DFT results

cesium sodium iron chloride double perovskite, shear strain of +1.5% between the [001] and [110] directions by LDA => largest atomic spin magnetic moment 3.881 μB; vs experimental value: unstrained Cs2NaFeCl6 (Fm-3m): ordered moment = 3.4 μB (for Fe, 1.5 K, neutron powder diffraction)
ThSF2 (space group Pmmn) by SevenNet-0+D3(BJ) (machine-learned potential) (remark: without LO-TO splitting) => highest optical phonon frequency at Γ 387 cm-1
barium aluminate (BaAl2O4) (space group P6_322), uniaxially strained by -0.75% along [1-100] by PET-MAD-S 1.6+D3(BJ) (machine-learned potential) => min. optical phonon freq. at Γ (imag. as negative) 75.07 cm-1
NaLuBi2O6 (space group R3) by r2SCAN+D3(BJ)-ATM => electron effective mass 0.53 m_e
trirutile-type MgBi2O6, uniaxially strained by +2% along [001] by N12 => strain energy 3.151 meV/atom, tension-positive uniaxial stress 4.037 GPa
Zn5S3SeTe (space group R3m), biaxial ε_∥ = +3%, (10-10) plane by HSE12s => volume 23 Å3/atom
SrCaO2 (space group R-3m) by PBEsol => K_0 103 GPa
Ga3P2As (space group P3m1), -2.25% biaxial strain in the (0001) plane by PBE0@PBE => calculated minimum direct band gap 2.950 eV